Formula & Space group & System & experiment & Method & Remark & Theoretical direct gap E$_{g}$,dir [eV] \\
\hline
B1 MgO & - & - & band gap = 7.8 eV (direct) & GW (G0W0@PBE) & - & 7.650 \\
In$_{3}$AlP$_{4}$ & Cm & - & In3AlP4 (alloy, P63mc): band gap = 2.05 eV (nanostructure, 300 K, cathodoluminescence) & r2SCAN & - & 1.578 \\
Mg$_{2}$STe & R3m & - & - & r2SCAN & - & 2.070 \\
CdZn$_{3}$S$_{2}$Se$_{2}$ & P3m1 & at 8 GPa & - & HSE06+D3(BJ)-ATM & - & 1.986 \\
Lu$_{2}$ScInN$_{4}$ & I$\bar{4}$m2 & - & - & PBE0 & - & 2.479 \\
scheelite ZrGeO$_{4}$ & - & - & - & GLLB-SC & - & 6.939 \\
BaSrTiSnO$_{6}$ & F$\bar{4}$3m & under biaxial strain of -1.5% in the (001) plane & - & HSE06+D3(BJ)-ATM & - & 5.067 \\
HfTiO$_{4}$ & C2/m & - & - & r2SCAN+D3(BJ)-ATM & - & 3.425 \\
BiSbSe$_{3}$ & Pnma & - & - & RPBE & - & 0.916 \\
tetragonal MgF$_{2}$ & - & - & band gap = 12.0 eV & GW (G0W0@LDA) & - & 11.77 \\
MgZnSiO$_{4}$ & Imma & under uniaxial strain of +1.2% in the [001] direction & - & PBEsol & - & 3.095 \\
GeC7 & P-43m & - & - & PBE & - & 2.447 \\
AlB$_{7}$N$_{8}$ & Imm2 & - & - & vdW-DF-cx & - & 2.624 \\
cubic SrHfO3 & Pm-3m & at 5 GPa & SrHfO3 (Pnma): band gap = 6.1 eV (film, spectroscopic ellipsometry) & GW (G0W0@PBE) & - & 5.772 \\
Sr2ZrSnO6 & P4/mmm & - & - & PBE & - & 3.471 \\
CdZnF$_{4}$ & Cmmm & - & - & GW (G0W0@PBE) & - & 6.146 \\
InAl$_{2}$As$_{3}$ & P3m1 & under biaxial strain of -2% in the (0001) plane & - & GLLB-SC & - & 1.730 \\
Zn$_{3}$HgSe$_{4}$ & Pm & - & - & HSE06@PBE & - & 1.464 \\
yellow-phase CsSnI$_{3}$ & Pnma & - & - & PBE0@PBE & - & 3.373 \\
Ga$_{3}$ScAl$_{2}$N$_{6}$ & P31m & - & - & PBEsol & - & 2.730 \\
InGaAl2O6 (indium gallium aluminum oxide) & #146 & biaxial ε_∥ = -1.2%, (0001) plane & - & PBE0@PBE & - & 5.635 \\
GeS & R3m & under biaxial strain of -1.5% in the (0001) plane & unstrained GeS (Pnma): smallest direct gap = 1.59 eV (single crystal, 295 K, photoreflectance) & PBEsol & doubtful: the gap is so narrow that the bands may be crossed or inverted & 0.281 \\
S & P3121 & +2.4% biaxial strain in the (11-20) plane, other dimensions held & - & r2SCAN+D4 & - & 2.175 \\
ZnSnN2 & R-3m & - & - & PBE & - & 0.820 \\
ZnGeN2 & Pna21 & on the lattice of ZnSiN2 & unstrained ZnGeN2 (beta-NaFeO2-type orthorhombic, Pna21): band gap = 3.4 eV (powder, UV-vis diffuse reflectance) & HSE06@PBE & - & 3.951 \\
Al$_{4}$TeSe$_{2}$S & P3m1 & in the unit cell of Ga$_{4}$TeSe$_{2}$S & - & PBE+D3(BJ) & - & 1.284 \\
SiGe$_{7}$ & P$\bar{4}$3m & - & - & PBE+D2 & - & 0.302 \\
GaB$_{3}$N$_{3}$P & Pmm2 & at 4 GPa & - & GLLB-SC & - & 2.680 \\
H & Cmce & - & H2 (solid, P63/mmc): optical gap = 11.1 eV (solid hydrogen, absorption edge, approximate) & GW (G0W0@PBE) & - & 15.66 \\
ScInGaAlS$_{6}$ & R3 & - & - & PBE & - & 1.755 \\
Ga$_{2}$AlPAs$_{2}$ & Imm2 & - & - & PBE & - & 1.063 \\
zinc-blende CdS & F-43m & - & band gap = 2.42 eV (sphalerite, 298 K) & PBE+D3(BJ) & - & 1.080 \\